First-principles data

Q: What does r2SCAN meta-GGA give for Li4CuAl3O8 (space group R-3m)?
A: The volume is 8.1 Å³ per atom.

Q: What does r²SCAN+rVV10 give for SrGaSn (space group P6_3/mmc)?
A: The volume is 27.9 Å³ per atom.
Experimentally, it has a volume of 27.91 Å³/atom (diffraction).

Q: What does r2SCAN meta-GGA give for Ni5GeSi (space group P6_3cm)?
A: The volume is 11.1 Å³ per atom.

Task: estimate the r²SCAN+rVV10 result for LiSnP (space group P6_3mc).
Answer: volume 23.7 Å³ per atom

Task: estimate the r²SCAN+U+rVV10 result for LiNbO3-type manganese metastannate.
Answer: volume 11.7 Å³ per atom
Experimentally, MnSnO3 (R-3) has a volume of 12.02 Å³/atom (diffraction).

Task: estimate the r2SCAN meta-GGA result for SrTiSi3O9 (space group P-6c2).
Answer: volume 12.9 Å³ per atom

Task: estimate the r2SCAN meta-GGA result for SrLaMgRuO6 (space group Pc).
Answer: volume 12.2 Å³ per atom

Q: What does r²SCAN+rVV10 give for CaZrV2O8 (space group I-4m2)?
A: The volume is 12.5 Å³ per atom.